Computed values

YAsO3 (space group R3m) / PBEsol / elastic tensor component C13 51.17 GPa / elastic tensor component C33 62.93 GPa / elastic tensor component C44 18.86 GPa / Poisson's ratio (Voigt–Reuss–Hill average) 0.366 / polycrystalline longitudinal sound velocity 4.973 km s⁻¹ / transverse acoustic velocity vT in polycrystalline form 2.283 km s⁻¹
Cd1 Hg4 La1 (space group P4/mmm) / PET-OMAD-S (machine-learned potential) / formation energy from the elements -0.30 eV/atom
Br5 K2 P1 (space group I4mm), constrained to the K2PCl5 lattice / PBEsol (remark: without LO-TO splitting) / highest Γ-point phonon frequency 405 cm-1
Al4 As1 N1 P2 (space group Pmm2), uniaxially strained by +1% along [001] / r2SCAN+D3(BJ)-ATM / theoretical min. direct gap 1.151 eV
C1 Nb1 Zr2 (space group Cmcm), +3% isotropic strain within the (010) plane / PBEsol / lowest zone-centre optic mode frequency (negative when imaginary) 39.12 cm-1
Ba2 H2 Se1 (space group I4/mmm) / r²SCAN / formation energy from the elements -1.30 eV/atom
TiSi4C5 (space group I-4), +2.4% biaxial strain in the (001) plane / r²SCAN / strain energy per atom 13.09 meV/atom / mean biaxial stress (tension positive) 7.823 GPa
Hf2TaSe4Te2 (space group P3m1) / rVV10 / bulk modulus B0 35 GPa
Heusler HfPd2Sn (space group Fm-3m) / WC / formation energy from the elements -0.74 eV/atom
cadmium aluminate (space group P-42m) / PBEsol / elastic tensor component C33 171.2 GPa / elastic tensor component C44 33.70 GPa / Poisson's ratio (Voigt–Reuss–Hill average) 0.346
Br5 Cs2 Mo1 O1 (space group I4mm), +1.5% isotropic strain within the (001) plane / HSE06 (remark: without LO-TO splitting) / highest Γ-point phonon frequency 1023 cm-1
Sb1 Sc1 Se1 (space group P4/nmm), uniaxially strained by +4.5% along [001] / MACE-MPA-0 (machine-learned potential) (remark: without LO-TO splitting) / highest Γ-point phonon frequency 196 cm-1
La1 Rb1 Se1 Te1 (space group R3m) / TASK / electron effective mass 0.86 m₀
sodium zirconate (space group Cmmm) / MACE-MPA-0 (machine-learned potential) / lowest zone-centre optic mode frequency (negative when imaginary) -138.2 cm-1
Al1 In1 P2 (space group Pmm2) / B1WC / theoretical band gap 2.25 eV; vs experiment: In0.5Al0.5P (zincblende random alloy, F-43m): smallest direct gap 2.6 eV (film, low-temperature optical absorption)
As3 Ga2 In2 Sb1 (space group Cm) / PBEsol / bulk modulus B0 57 GPa
SbBPAs (space group Pmm2) / HSE06 / N(E) within ~0.2 eV of EF 0.136 states/eV per atom
Cd2 S1 Te1 (space group P-4m2), +3.6% strain along the [100] axis, no transverse cell relaxation / LDA / strain energy per atom 8.631 meV/atom / uniaxial normal stress (compression negative) 2.848 GPa
R-niobium pentoxide / HSE06 (remark: without LO-TO splitting) / highest Γ-point phonon frequency 843 cm-1; vs experiment: highest zone-centre phonon 995 cm⁻¹ (N, 298 K)
InAl5N4As2 (space group R3), +1.6% biaxial strain in the (0001) plane / vdW-DF3-opt2 / strain energy per atom 6.056 meV/atom / mean biaxial stress (tension positive) 3.748 GPa
Al1 Ga1 Mg1 S1 Se1 Te2 (space group P1), +0.5% isotropic strain within the (010) plane / GW (G0W0@r2SCAN) / theoretical min. direct gap 3.308 eV
Hg5 Se4 Te1 (space group R-3m) / HSE06 / volume 24.4 Å³ per atom
aluminum nitride (space group F-43m), uniaxially strained by -1% along [111] / PBEsol+D3(BJ) / volume 10.3 Å³ per atom; vs experiment: unstrained AlN (P63mc): volume 10.43 Å³/atom (diffraction)
Ba1 La2 O6 Sn1 (space group R3), uniaxially strained by +1.5% along [0001] / r²SCAN / volume 17.0 Å³ per atom